First-principles data

PdSn4 (Ccce) by DFT (PBE) => V/N 25.3 Å^3/atom; vs experiment: volume 23.55 Å³/atom (diffraction)
CsAuCuCl3 (Ama2, no. 40) by WC => V/N 26.0 Å^3/atom
ordered TiGe0.25Si1.75 (C2, no. 5), [001] axis strained uniaxially by +2% by PET-OMat-S (machine-learned potential) => V/N 14.6 Å^3/atom
Pt2Al3 (P-3m1, no. 164), P = 10 GPa by MACE-MPA-0 (machine-learned potential) => V/N 15.3 Å^3/atom